First-principles data

| Formula | Space group | System | Method | Remark | Result | measured |
|---|---|---|---|---|---|---|
| D0a TiCu3 | - | uniaxial strain ∥ [010]: -1% | r2SCAN | - | a-axis length 4.279 Å; b-axis lattice constant 5.329 Å; cell parameter along the c axis 4.407 Å; mass density 7.882 g cm⁻³; average distance from each atom to its closest neighbor 2.519 Å; min. Ti–1NN distance 2.557 Å | - |
| KLi2BP2 | I4/mmm | - | PBEsol | - | cell volume per atom 20.0 Å^3/atom | - |
| CrNi2Pd | P4/mmm | - | PBEsol | - | cell volume per atom 11.9 Å^3/atom | - |
| HfSeH2 | R-3m | (0001)-plane biaxial strain: -2% | r2SCAN+D3(BJ) | without LO-TO splitting | ω_max(Γ) 1457 cm^-1 | - |
| Ba3FeBi2O9 | P-3m1 | external pressure of 1.5 GPa | r2SCAN | - | cell volume per atom 14.7 Å^3/atom | - |
| S | C2221 | - | HSE06+D3 | - | a-axis length 5.431 Å; b-axis lattice constant 8.502 Å; cell parameter along the c axis 4.861 Å; mass density 1.898 g cm⁻³; average distance from each atom to its closest neighbor 2.005 Å; mean nearest-neighbour (NN) separation for sulfur 2.005 Å | S (octahedral (orthorhombic), Fddd): density 2.07 g/cm³ (273 K) |
| ErScO2 | R-3m | - | MS-B86bl | - | ΔH_f -2.78 eV/atom | - |
| AuCu | Pmmn | - | PBEsol | - | average DOS within approximately ±0.2 eV of the Fermi level 0.271 states/eV per atom; Fermi-surface average of v_F 10.12 10⁵ m/s; Hill-averaged shear modulus G_H 30.73 GPa; Young's modulus E in the Hill approximation 86.78 GPa; Poisson's ratio (Hill) 0.412; aggregate compressional wave velocity V_P 3.687 km/s | AuCu (fcc, Fm-3m): Young's modulus 102.97 GPa (polycrystal) |
| CdPb3S3Se | Pmmm | - | r2SCAN | - | cell volume per atom 25.8 Å^3/atom | - |
| ZnAl2S4 | P-42m | - | PBEsol | - | cell volume per atom 20.1 Å^3/atom | ZnAl2S4 (Fd-3m): volume 17.88 Å³/atom (diffraction) |
| Li2AuSi | F-43m | - | PBEsol | - | average DOS within approximately ±0.2 eV of the Fermi level 0.251 states/eV per atom; Fermi-surface average of v_F 9.806 10⁵ m/s; polarization-averaged intraband plasma energy 6.988 eV; directionally averaged resistivity–mean free path product 10.32 10⁻¹⁶ Ω m² | - |
| Sc2CuIn | P4/mmm | constrained to the Sc2AuIn lattice | SG4 | - | average DOS within approximately ±0.2 eV of the Fermi level 0.884 states/eV per atom; Fermi-surface average of v_F 2.994 10⁵ m/s | - |